DFT results

triclinic AgAlCl3Br [P1]; HSE; computed lowest direct band-gap energy E_dir: 5.117 eV
GaAl4N2P3 [I-4m2], -0.8% biaxial strain in the (001) plane; HISS+SOC; computed lowest direct band-gap energy E_dir: 0.866 eV; E_strained − E_unstrained: 1.147 meV/atom; direction-averaged in-plane stress σip (positive for tension): -1.511 GPa
Ba2HFBr2 [P-4m2]; WC; computed lowest direct band-gap energy E_dir: 3.687 eV
orthorhombic Mg2PdO4 [Cmmm]; CAM-B3LYP; computed lowest direct band-gap energy E_dir: 6.579 eV
rhombohedral MgSc2GeO6 [R3], on the lattice of MgSc2SnO6; HISS; computed lowest direct band-gap energy E_dir: 6.530 eV
tetragonal Ca2OSe [I-42d]; HSE; computed lowest direct band-gap energy E_dir: 3.891 eV
orthorhombic RbSc2Cl7 [Cmmm]; DD-PBE0; computed lowest direct band-gap energy E_dir: 5.013 eV
tetragonal K2Li2SeTe [P4mm], -1.2% uniaxial strain along [110]; HISS; computed lowest direct band-gap energy E_dir: 3.602 eV; E_strained − E_unstrained: 0.520 meV/atom; uniaxial stress (tension positive): -0.517 GPa
Y3O4I [P4/mmm]; HSE; computed lowest direct band-gap energy E_dir: 2.964 eV; hole eff. mass (directional harmonic avg.): 1.116 m_0
BeZn3Te4 [I-42m], +2% biaxial strain in the (001) plane; WC; computed lowest direct band-gap energy E_dir: 1.614 eV
monoclinic InOF [P21/c], on the lattice of ScOF; DD-RSH-CAM+SOC; computed lowest direct band-gap energy E_dir: 4.717 eV
cubic BeO [Fm-3m]; r2SCANh; computed lowest direct band-gap energy E_dir: 10.65 eV [measured: BeO (wurtzite, P63mc): band gap = 10.6 eV]
tetragonal MgBeGeSiAs4 [I-4], on the lattice of MnBeGeSiAs4; WC; computed lowest direct band-gap energy E_dir: 1.117 eV
tetragonal In2GaP2Sb [I-4m2], at 1 GPa; GGA-PBEsol (remark: doubtful: the gap is so narrow that the bands may be crossed or inverted); computed lowest direct band-gap energy E_dir: 0.097 eV
orthorhombic ScInN2 [Pmmn], at 4 GPa; DD-RSH-CAM; computed lowest direct band-gap energy E_dir: 3.233 eV
orthorhombic Ca3SeTe2 [Immm]; DD-PBE0+SOC; computed lowest direct band-gap energy E_dir: 3.087 eV